Calculated properties

rhombohedral ZnSiCS(11-20) in R3m, #160 (9.9 Å film) was studied in HSE06@PBE, where its calculated band gap equals 1.9 eV.

trigonal AgCuCl2 in P3m1, #156 was studied in HSE06, where its calculated band gap equals 2.0 eV.

rhombohedral YInAl2O6 in R3, #146 was studied in PBE+D2, where its calculated band gap equals 3.5 eV.

Within PBEsol, monoclinic AuAlC2N4(010) in C2/m, #12 (4.8 Å film) is found to have a calculated band gap of 2.5 eV.

orthorhombic Fe2Co(100) in Fmmm, #69 (7.0 Å film) was studied in PBEsol, where its calculated band gap equals 0.0 eV.

Within HSE06, the (11-20) surface of PbSnSSe in R3m (6.3 Å film) is found to have a calculated band gap of 0.6 eV.

When bulk RbCl (rock salt, Fm-3m) is measured, the band gap is 8.5 eV (mostly low-temperature values). rock-salt RbCl(001) in Fm-3m, #225 (9.8 Å film) was studied in HSE06@PBE, where its calculated band gap equals 6.0 eV.

monoclinic In2AlPSb2(010) in Cm, #8 (8.8 Å film) was studied in HSE06, where its calculated band gap equals 1.6 eV.

Within r²SCAN, rhombohedral Cd5S4Se(11-20) in R3m, #160 (8.3 Å film) is found to have a calculated band gap of 2.1 eV.

monoclinic ZrGeO4(100) in C2/m, #12 (5.6 Å film) was studied in HSE06@PBE, where its calculated band gap equals 5.3 eV.

Within HSE06, zinc-blende SnSi is found to have a calculated band gap of 1.1 eV.

When bulk MoN (P63mc) is measured, the band gap is 0 eV (a metal, no gap). Within PW91, WC-type MoN(11-20) in P-6m2, #187 (4.3 Å film) is found to have a calculated band gap of 0.0 eV.

Measurements on bulk SrO (Fm-3m) find a band gap of 5.8 eV. B1 SrO(001) (10.4 Å film) was studied in PBEsol, where its calculated band gap equals 2.5 eV.

monoclinic Ge2BiSbTe5(010) in Cm, #8 (6.1 Å film) was studied in WC, where its calculated band gap equals 0.9 eV.

monoclinic Fe5Co2MnPtNi in Pm, #6 was studied in PBEsol, where its calculated band gap equals 0.0 eV.

Experimentally, WS2 (P63/mmc) has a band gap of 2.56 eV (film, 1 layer, UPS and inverse photoemission). Within rev-vdW-DF2, a two-dimensional crystal of hexagonal WS2 in P6_3/mmc, #194 (3 layers) is found to have a calculated band gap of 1.1 eV.

trigonal NbWMo in P3m1, #156 was studied in PBE, where its calculated band gap equals 0.0 eV.

In2GaAlAs4 in Pmm2 was studied in PBEsol, where its calculated band gap equals 0.2 eV.

As measured, bulk NbS2Cl2 (C2/m) has a band gap of 1.89 eV (single crystal, 298 K, indirect, optical absorption). A two-dimensional crystal of monoclinic NbS2Cl2 in C2/m, #12 (2 layers) was studied in LDA, where its calculated band gap equals 1.4 eV.

trigonal PtNiTe2(10-10) in P-3m1, #164 (3.6 Å film) was studied in PBE, where its calculated band gap equals 0.0 eV.

Within HSE06@PBE, monoclinic HfZrO4(010) in Pc, #7 (10.1 Å film) is found to have a calculated band gap of 5.2 eV.

monoclinic Ti2BC(100) in P2_1/m, #11 (8.7 Å film) was studied in PBEsol, where its calculated band gap equals 0.0 eV.

Within B3LYP, orthorhombic SnMoO5 in Pmc2_1, #26 is found to have a calculated band gap of 3.0 eV.

Within PBE0@PBE, cotunnite SrF2(001) (7.4 Å film) is found to have a calculated band gap of 9.0 eV.

tetragonal BiAsF10 in P4/m, #83 was studied in HSE06, where its calculated band gap equals 4.3 eV.

Experiment gives bulk Sn (α) a band gap of 0.0 eV (0 K, direct). fcc Sn(111) (11.2 Å film) was studied in WC, where its calculated band gap equals 0.0 eV.

Within PBE+D3(BJ), Na2Li2AgCl3Br2 in Imm2 is found to have a calculated band gap of 3.0 eV.

Experiment gives LaSO (Cmce) a band gap of 2.56 eV (powder, diffuse reflectance). orthorhombic LaSO in Cmce, #64 was studied in HSE06@PBE, where its calculated band gap equals 2.6 eV.

Experimentally, PtSe2 (1T monolayer, P-3m1) has a band gap of 2.0 eV (monolayer, film, 77 K, scanning tunnelling spectroscopy). Within LDA, a sheet of 1T-PtSe2 in P-3m1 (1 layer) is found to have a calculated band gap of 1.3 eV.

Experimentally, Si0.5Ge0.5 (alloy, amorphous) has an optical gap of 1.43 eV (film, hydrogenated a-Si,Ge:H, about 50 at.% Ge, magnetron sputtered, Tauc plot). zinc-blende SiGe(110) in F-43m, #216 (7.8 Å film, hydrogen-capped) was studied in LDA, where its calculated band gap equals 1.2 eV.

Within HSE06, orthorhombic YScSi3N4O3 in Cmm2, #35 is found to have a calculated band gap of 3.9 eV.

The (10-10) surface of CdMn3Te4 in P-3m1 (3.7 Å film) was studied in RPBE (remark: not the ground state), where its calculated band gap equals 0.0 eV.